Calculated properties

HSE06 predicts that the (11-20) surface of SrIn2P2 in R-3m (4.1 Å film) has an electron affinity of 2.41 eV.
HSE06 gives a 2D form of MoTe2 in #187 (4-layer) an electron affinity of 3.75 eV. In experiments on MoTe2 (P63/mmc), the electron affinity is 4.14 eV (film, 5.6 nm, UPS valence edge combined with the Tauc gap).
TASK gives a 2D form of MoSeTe in #44 (2-layer) an electron affinity of 3.66 eV.
LDA gives the Rh2O3(II)-type Ga2O3 (010) surface (5.0-Å-thick slab) an electron affinity of 5.55 eV. When Ga2O3 (C2/m) is measured, the electron affinity is 4 eV (approximate).
HSE06 gives the (010) surface of K2AuAgO4 in Amm2 (4.3 Å film) an electron affinity of 2.09 eV.
PBEsol+D3(BJ) gives the ordered Mg0.75Zn0.25O (100) surface in #129 (4.5-Å-thick slab) an electron affinity of 3.41 eV.
PBEsol gives the BaCdAsF (100) surface in #129 (6.6-Å-thick slab) an electron affinity of 2.97 eV.
r2SCAN gives the Mn2HfWO8 (010) surface in #65 (3.5-Å-thick slab) (remark: not the ground state) an electron affinity of 6.01 eV.
r2SCAN gives the Hg2ZnTe3 (100) surface in #119 (11.2-Å-thick slab) an electron affinity of 4.18 eV.
HSEsol gives a 2D form of MgSn3O4 (remark: doubtful) an electron affinity of 2.22 eV.
rev-vdW-DF2 gives a 2D form of RuSe2 in #12 (2-layer) an electron affinity of 4.70 eV.
N12-SX predicts that a (11-20)-oriented film of KZnP (thickness ~8 Å, Cs replacing the outermost K atoms) has an electron affinity of 1.30 eV.
LDA gives the Mn2GeSe4 (101) surface in #121 (5.1-Å-thick slab) (remark: not the ground state) an electron affinity of 4.97 eV.
PBEsol gives the (11-20) surface of KScSeTe in R3m (4.1 Å film) an electron affinity of 3.05 eV.
HSE06 gives the hexagonal diamond Si (10-11) surface (film thickness: 7.3 Å, termination: H) an electron affinity of 3.46 eV.
AM05 predicts that a 2D form of Pt3S2Te4 has an electron affinity of 4.21 eV.
LDA gives the β-KBH4 (100) surface (9.3-Å-thick slab) an electron affinity of 1.39 eV.
r2SCAN gives the In4GaP4As (010) surface in #44 (4.1-Å-thick slab) an electron affinity of 3.82 eV.
r2SCAN gives the (11-20) surface of BaPdInGa in R3m (4.5 Å film) an electron affinity of 3.25 eV.
r2SCAN gives the WMoAl2N4 (11-20) surface in #156 (4.5-Å-thick slab) an electron affinity of 3.36 eV.
HSE12s gives a sheet of Sn2Se3Te in Pmn21 (2 layers) (remark: doubtful) an electron affinity of 5.14 eV.
r2SCAN+D3(BJ) gives a sheet of Sr2ZnO2I2 in I4/mmm (2 layers) an electron affinity of 3.32 eV.
HISS+SOC predicts that a 2D form of La2PbI2 in #164 (2-layer) has an electron affinity of 4.05 eV.
GAM gives a sheet of MgI2 in P3m1 (4 layers) an electron affinity of 2.72 eV.